{"compound": "wurtzite CdS", "space_group": "P63mc", "experimental value": "band gap = 2.42 eV, density = 4.82 g/cm³ (hexagonal, 298 K)", "method": "HSE06+D3", "calculated least direct gap [eV]": 2.28, "density [g/cm³]": 4.89, "energy above competing phases [meV/atom]": -379}
{"compound": "BaAl2Sb4", "space_group": "C2/m", "method": "hybrid DFT (HSE06)", "calculated least direct gap [eV]": 0.57}